Formula & Symmetry & Method & VRH Poisson's ratio & vL (polycrystal) [km/s] & Speed of sound (shear waves, polycrystal) [km/s] & Debye temperature (elastic) [K] & experiment \\
\hline
B2 RuAl & Pm-3m & r²SCAN & 0.275 & 6.896 & 3.844 & 538.3 & Poisson's ratio 0.28 (polycrystal, experimental column of Table 8) \\
V6RhGa & Pm-3 & PBEsol & 0.302 & 6.703 & 3.571 & 503.7 & - \\
alpha-lithium magnesium nitride & F-43m & PBEsol & 0.177 & 9.431 & 5.910 & 893.6 & - \\
calcium indate & Fd-3m & PBEsol & 0.364 & 5.738 & 2.650 & 366.9 & - \\
NaBaAs & F-43m & PBEsol & 0.317 & 3.373 & 1.746 & 179.9 & - \\
Ra2YMoO6 & Fm-3m & GAM & 0.261 & 5.379 & 3.060 & 403.5 & - \\
Ba2AlNbO6 & Fm-3m & PBEsol & 0.252 & 6.932 & 3.994 & 567.7 & - \\
CdHf3N4 & Pm-3m & HSE12s & 0.252 & 6.170 & 3.551 & 514.8 & - \\